First-principles data

PW91 predicts that substitutional F on the O site (next to 2 Nb and 1 Ru) in NbRuO₄ [Cmmm, orthorhombic] (1 out of 16) has a mean density of states in a window of roughly ±0.4 eV centred on E_F of 0.558 states/eV per atom.
DFT-LDA predicts that AlInO₃ [R3c, rhombohedral] has an electron band mass of 0.29 m₀.
HSE06@PBE predicts that a sheet of HfSn3S8 has an ionization energy of 7.37 eV.
DFT (PBEsol) gives a neutral In-on-Te antisite defect in NaCl-type InTe (32-atom supercell) an average outward displacement of the defect's nearest neighbors of -0.056 Å and a maximum host-atom displacement of 0.056 Å.
PBE+D3(BJ) gives substitutional Sb on the Te site (site 3 of 5) in Mo₂W₂Se₃Te₅ [Pm, monoclinic] (dopant: Sb, 10%) a mean density of states in a window of roughly ±0.4 eV centred on E_F of 0.351 states/eV per atom.
DFT (PBE) gives neutral interstitial N in Al₂NP [R3m, rhombohedral] (28-atom supercell, referenced to the pure elements) (remark: doubtful: it includes the strain energy of another functional's geometry) a ΔE_f of 1.24 eV.
vdW-DF2 predicts that the (001) surface of clinopyroxene MgGeO3 [C2/c] (10.2 Å film) has a computed E_gap of 2.39 eV. Experimentally, bulk MgGeO3 (Pbca) has an optical gap of 5.68 eV (polycrystal, 295 K, diffuse reflectance).
DFT-LDA gives a sheet of C [R-3m] (3 layers) an energy of cleavage of 0.13 J/m2.
DFT-LDA predicts that a (111)-cut slab of In₂Au (t ≈ 11 Å, outermost In atoms replaced with Si) has a mean density of states in a window of roughly ±0.2 eV centred on E_F of 0.344 states/eV per atom.
DFT-LDA predicts that the (110) surface of L10 NiFe [P4/mmm] (8.7 Å film) has a net magnetic moment μ of 1.62 μB per atom.
DFT (PBE) predicts that the (110) face of Li₂SiO₃ [Cmc2₁, orthorhombic] (4.6 Å slab) has an ionization energy of 6.60 eV.
revPBE gives GeSi5 [P2/m] (remark: doubtful: it includes the strain energy of another functional's geometry) a heat of formation of 0.02 eV atom⁻¹.
PBE0 gives substitutional Cd on the Zn site in ZnK₄As₂ [R3̄m, rhombohedral] (1 out of 4) a computed maximum gap around the Fermi energy of 2.184 eV and a computed electronic gap between occupied and empty levels of 2.184 eV.
DFT (PBE) predicts that a neutral Zr vacancy defect (6-fold site) in Zr₃Ge₃N₈ [R3̄m, rhombohedral] (28-atom supercell) has a total spin moment per cell of 3.996 μB and a max. atomic spin moment m_s of 0.563 μB.
Stillinger-Weber (force field) predicts that Cd₄Se₂STe [Pmm2, orthorhombic] has a K_0 of 52 GPa.
DFT (PBEsol) predicts that NiPdFeMn [P4mm, tetragonal] has a net magnetic moment μ of 1.84 μB per atom.
DFT (PBEsol) gives a (100)-cut slab of TiO₂ (≈9-Å-thick layer) a computed E_gap of 2.41 eV.
TPSS gives the (110) face of AlSb (10.9 Å slab) (remark: doubtful: it includes the strain energy of another functional's geometry) a surface energy γ of 0.56 J/m2.
DFT-LDA gives a (100) film of PtZnAl4 (about 9 Å thick, with In for the outermost Al) a work function φ of 4.46 eV.
DFT (r2SCAN) predicts that substitutional Al on the Pb site in a sheet of PbO (dopant: Al, 25%) has an a-axis length of 5.151 Å, a length of lattice vector b of 5.531 Å, a thickness d from the bottommost to the topmost atom of 2.754 Å, a mean distance between the dopant and its 4 nearest neighbours of 2.163 Å and a change in the in-plane area per atom of 6.684 %.
DFT (PBE) gives the (001) face of Hf₄ScN₅ [I4/m, tetragonal] (4.5 Å slab) a surface energy γ of 1.50 J/m2.
PET-MAD-S 1.6 (machine-learned potential) predicts that Te substituting for Sb (next to 3 Ga and 1 In) in InGa2Sb3 [P3m1] (1 in 12) has a ΔE_sub of -0.05 eV.
hybrid DFT (HSE06) gives a two-dimensional structure of orthorhombic SnSe [Pnma, orthorhombic] (N = 3 layers) a computed E_g^dir of 1.389 eV. Experimentally, bulk SnSe (orthorhombic, Pnma) has a smallest direct gap of 1.2 eV (300 K).
DFT (PBEsol) predicts that the (001) face of VTa₂C₃ [Immm, orthorhombic] (9.2 Å slab) has a surface energy γ of 3.81 J/m2.